Within HSE, tetragonal GaZnRu4Sc2 (P4/mmm) (remark: doubtful: it includes the strain energy of another functional's geometry) is found to have a formation energy of -0.38 eV/atom.
orthorhombic AlMo2W (Ama2) was studied in WC (remark: doubtful: it includes the strain energy of another functional's geometry), where its formation energy equals -0.19 eV/atom.
Within vdW-DF-cx, tetragonal GaSrP (P4/nmm) (remark: doubtful: it includes the strain energy of another functional's geometry) is found to have a formation energy of -0.78 eV/atom.
MgHfZn (I4mm) was studied in GGA-PBEsol, where its formation energy equals -0.07 eV/atom.
rhombohedral ordered Mg0.8Zn0.2Se (R3m) was studied in AM05, where its formation energy equals -1.08 eV/atom.
Within GGA-PBEsol, monoclinic Li2ThSr2Te5 (C2/m) is found to have a formation energy of -1.33 eV/atom.
Within PET-OMAD-S (machine-learned potential), orthorhombic PbGe5Si2 (Pmm2) is found to have a formation energy of 0.12 eV/atom.
Within HSE, trigonal PNO (P32) (remark: doubtful: it includes the strain energy of another functional's geometry) is found to have a formation energy of -1.18 eV/atom. As measured, PNO (alloy, I-42d) has a formation enthalpy of -371.7 kJ/mol, or -1.284 eV/atom (298 K, high-temperature solution calorimetry in sodium molybdate melt).